Benchmark for Mg2RuH4 (Cmcm)

Volume: calculated: r²SCAN+rVV10 9.87 Å³/atom; r2SCAN 9.97 Å³/atom; PBE 10.17 Å³/atom; r²SCANh 9.91 Å³/atom | experiment: 10.00 Å³/atom (diffraction)